Computed values

crystal & space group & system & theory & remark & calculated smallest direct gap [eV] & measured \\
\hline
SnSi3O8 & P-4m2 & at 6 GPa & DFT-PBEsol & - & 3.942 & - \\
trigonal In$_{2}$AlN$_{3}$ & P$\bar{3}$m1 & - & DFT-PBEsol & - & 1.175 & - \\
GaB2N3 & Cmcm & - & DFT (LDA) & - & 2.553 & - \\
TiSiC2 & P63mc & - & DFT-HSE06 & - & 1.895 & - \\
TlScS2 & P63/mmc & -1% biaxial strain in the (0001) plane & DFT-HSE06 & - & 2.641 & - \\
orthorhombic HZO & Cmmm & - & DFT-PBE & - & 3.756 & - \\
sulvanite-type copper niobium selenide & - & - & DFT-HSE06 & - & 2.734 & smallest direct gap 2.45 eV (powder, optical absorption) \\
tetragonal TiSnS$_{4}$ & I$\bar{4}$ & +3% uniaxial strain along [001] & GW (G0W0@PBE) & - & 2.274 & - \\
trigonal GaAl$_{3}$N$_{4}$ & P3m1 & on the lattice of InAl3N4 & DFT-r2SCAN & - & 3.129 & Al0.75Ga0.25N (alloy, wurtzite, P63mc): band gap 5.25 eV (film, 300 K, deep-UV photoluminescence) \\
tetragonal titanium dioxide & I4$_{1}$/amd & on the lattice of HfO2 & PBE0 & - & 4.062 & unstrained TiO2 (anatase, I41/amd): smallest direct gap 3.5 eV \\
trigonal magnesium tin nitride & P3m1 & - & DFT-HSE06 & - & 0.720 & MgSnN2 (alloy, Fm-3m): band gap 2.3 eV \\
orthorhombic lanthanum niobate & Cmmm & - & DFT-PBEsol & - & 2.411 & LaNbO4 (C2/c): optical gap 4.35 eV (from a fit that allows for excitons, at an unstated temperature, by diffuse reflectance, on a powder) \\
zinc metagermanate ilmenite & - & at 1.5 GPa & PBEsol+D3(BJ) & - & 2.512 & - \\
α-cristobalite germanium dioxide & P4$_{1}$2$_{1}$2 & - & HSE06@PBE & - & 5.095 & GeO2 (rutile, P42/mnm): band gap 4.68 eV (10 K, optical absorption) \\
cubic Sc$_{3}$InN$_{4}$ & Pm$\bar{3}$m & - & LDA (VWN) & - & 0.585 & - \\
tungsten dioxide & - & ultrathin sheet & DFT-PBEsol & - & 1.955 & - \\
hexagonal BaAlGaO$_{3}$Cl$_{2}$ & P$\bar{6}$2c & - & AM05 & - & 3.200 & - \\
Ca2MgCdN2I2 & Cmm2 & - & DFT-PBEsol & - & 0.636 & - \\
monoclinic zirconium triselenide & P2$_{1}$/m & +1.5% uniaxial strain along [100] & r2SCAN+rVV10 & - & 0.912 & - \\
anatase-type SnO2 & I41/amd & - & DFT-PBEsol & - & 1.864 & SnO2 (rutile, P42/mnm): band gap 3.59 eV \\
BiInO3 & C2/m & - & optB86b-vdW & - & 1.975 & - \\
orthorhombic titanium orthosilicate & Cmmm & on the lattice of SnSiO4 & DFT-r2SCAN & - & 1.378 & - \\
Pb2CdWO6 & Imm2 & - & LAK & - & 3.542 & - \\
tetragonal Mg$_{2}$ZrTiO$_{6}$ & I4mm & at 5 GPa & SCAN & - & 3.345 & - \\
cubic SrMgHfTiO$_{6}$ & F$\bar{4}$3m & at 8 GPa & PBE+SOC & - & 1.788 & - \\
orthorhombic calcium fluoride & Pmc2$_{1}$ & +2.25% shear strain between [100] and [010] & PW91 & - & 6.676 & unstrained CaF2 (Fm-3m): smallest direct gap 12.1 eV (far-UV reflectance) \\
tetragonal HfWO$_{5}$ & I4mm & at 12 GPa & HSE06@PBE & - & 3.604 & - \\
rhombohedral Ga$_{2}$ScInO$_{6}$ & R3 & -2% biaxial strain in the (0001) plane & DFT-HSE06 & - & 4.770 & - \\
orthorhombic zirconium titanate & Cmmm & - & revPBE & - & 2.261 & ZrTiO4 (alloy, Pbcn): band gap 3.65 eV (diffuse reflectance at room temperature) \\
orthorhombic Sb$_{4}$S$_{3}$Se$_{3}$ & Pmc2$_{1}$ & +3.6% uniaxial strain along [001], other dimensions held & HSE06@PBE & doubtful: the step to a band edge, which was taken from another method's bands, may not hold here & 1.431 & Sb4S3Se3 (alloy, Pnma): band gap 1.33 eV (nanostructure, optical absorption) \\
wurtzite MgTe & P63mc & started as Cmc21 & WC & - & 2.250 & band gap 3.49 eV (β, wurtzite, direct) \\
monoclinic Cu$_{4}$ClI$_{3}$ & Cm & at 0.5 GPa & DFT-PBE & - & 0.856 & - \\